Computed values

GdB6 [Pm-3m]; r2SCAN+D3; spin moment per Gd atom: 6.97 Bohr magnetons; vs experimental value: ordered moment 6.9 μB (for Gd, by neutron diffraction)
GdAl2 [Fd-3m, no. 227]; rev-vdW-DF2; spin moment per Gd atom: 7.14 Bohr magnetons